Calculated properties

K2LaS4Cl in I-42d was studied in DFT (r2SCAN), where its calculated min. direct gap equals 2.98 eV.
Within DFT-PBE, NNa₃O₃ in #38 is found to have a net magnetic moment μ of 0.0 μ_B/atom.
Within DFT (r2SCAN), GdRe₄Si₂ in #136 is found to have a calculated VBM–CBM gap of 0.0 eV.
Within r2SCAN+rVV10, La4NiMn3O12 in P-1 is found to have a density ρ of 6.93 g cm⁻³, an energy relative to competing phases of 1 meV/atom, a cohesive energy per atom of 6.32 eV/atom and a total density of states (TDOS) at E_F of 0.06 per eV per atom.
Ba3NiC2(CN)2 in P21/m was studied in DFT-PBE, where its V/N equals 22 Å³ per atom.
AlLiO₆V₄ in #10 was studied in r2SCAN+U, where its V/N equals 9 Å³ per atom.
PdSSe in #19 was studied in HSE06+D3, where its calculated min. direct gap equals 1.50 eV, its density ρ equals 6.13 g cm⁻³ and its energy relative to competing phases equals 11 meV/atom. As measured, PdSSe (alloy, Pbca) has a band gap of 0.65 eV.
lutetium(III) chloride (LuCl₃) in #12 was studied in DFT (r2SCAN), where its calculated VBM–CBM gap equals 5.5 eV.
Cs2NiXeF6 in I4/mmm (no spin) was studied in DFT (r2SCAN), where its formation energy per atom equals -2.2 eV/atom.
Within hybrid DFT (HSE06), antifluorite K2O in Fm-3m is found to have a calculated VBM–CBM gap of 3.1 eV.
Within DD-RSH-CAM with spin-orbit coupling, Cl₆Rb₄Sn in #167 is found to have a calculated bandgap difference (lowest direct − fundamental, DD-RSH-CAM) of 0.01 eV.
Na2CdSe2 in Cc was studied in hybrid DFT (HSE06), where its formation energy per atom equals -1.0 eV/atom.
Within DD-r2SCANH with spin-orbit coupling, Br₆CaSr₂ in #60 is found to have a calculated VBM–CBM gap of 7.4 eV.
Within r2SCAN+rVV10, Cu2ZnO3 in F222 is found to have a formation energy per atom of -1.0 eV/atom.
Cl₈Li₆Ni in #225 was studied in r2SCAN+rVV10, where its V/N equals 17 Å³ per atom.
Within r2SCAN+D4, BrIrSe in #12 is found to have a formation energy per atom of -0.3 eV/atom.